DFT results

CdZnTe2 [P3m1] was studied in Stillinger-Weber (force field), where its volume equals 31.0 Å³/atom.
Within rSCAN, A15 V3Si [Pm-3n] is found to have a density of states within about 0.2 eV of the Fermi level of 1.452 states/eV per atom.
Within DFT-PBEsol, L12 Fe₃Pt (uniaxial ε_[110] = +4.5%, ε⊥ = 0) is found to have a mean Fermi velocity of 3.123 10⁵ m/s, a spin polarisation near the Fermi level of -62.73 %, a largest spin moment on one atom of 2.796 μB, an energy relative to the unstrained cell of 17.61 meV/atom and a uniaxial stress, positive in tension of 10.04 GPa. Experiment gives unstrained Fe3Pt (Pm-3m) an ordered moment of 2.7 μB (for Fe).
Ge₄Si₃C [R3m, rhombohedral] ((112̄0) plane strained biaxially by +1.5%) was studied in DFT-r2SCAN, where its density of states within about 0.2 eV of the Fermi level equals 0.053 states/eV per atom, its energy relative to the unstrained cell equals 5.321 meV/atom and its mean in-plane stress, positive in tension equals 3.006 GPa.
Ca₂MnO₃ [Immm, orthorhombic] was studied in DFT-HSE06, where its calculated band gap equals 4.26 eV.
CrPt₉Ag₂ [P4/mmm, tetragonal] (FM state) was studied in DFT-HSE06 (remark: doubtful: it includes the strain energy of another functional's geometry), where its energy of formation equals -0.12 eV/atom.
Within DFT-r2SCAN, LiFeBr₂I₂ [C2, monoclinic] (+1.5% biaxial (001) strain at constant perpendicular cell length) is found to have a calculated band gap of 1.52 eV.
Within DFT-PBEsol, BAl6N6Sb [R3m] is found to have a density of states within about 0.4 eV of the Fermi level of 0.069 states/eV per atom.
Within DFT-PBEsol, Sc₄As₃P [Pm3̄m, cubic] is found to have a calculated band gap of 0.00 eV.
Ta₂MnAu₉ [P4/mmm, tetragonal] was studied in r2SCAN+SOC, where its net moment equals 0.37 μB/atom.
Fe6Al2SnPb3 [Imm2] (at 9 GPa) was studied in HSEsol, where its net moment equals 1.21 μB/atom.
TaWMo₂S₈ [Cm, monoclinic] ((100) plane strained biaxially by -3.6%) was studied in GFN1-xTB (tight binding), where its density of states within about 0.4 eV of the Fermi level equals 0.374 states/eV per atom, its energy relative to the unstrained cell equals 30.82 meV/atom and its mean in-plane stress, positive in tension equals -8.584 GPa.
Within CAM-B3LYP, beta-PbO [Pbcm, orthorhombic] is found to have a calculated smallest direct gap of 6.341 eV. Experimentally, PbO (P4/nmm) has a smallest direct gap of 2.84 eV (300 K, optical absorption).
Co₃Ni₅Ge₄ [P3m1, trigonal] was studied in SevenNet-l3i5 (machine-learned potential), where its lowest optical phonon at the zone centre (negative if imaginary) equals 46.96 cm⁻¹.
Within OFR2, SrMgNi₂Si₂ [P3̄m1, trigonal] is found to have a density of states within about 0.2 eV of the Fermi level of 0.454 states/eV per atom.
Ni2Cu7Sn3 [P3m1] (at 5 GPa) was studied in DFT-PBEsol, where its volume equals 13.1 Å³/atom.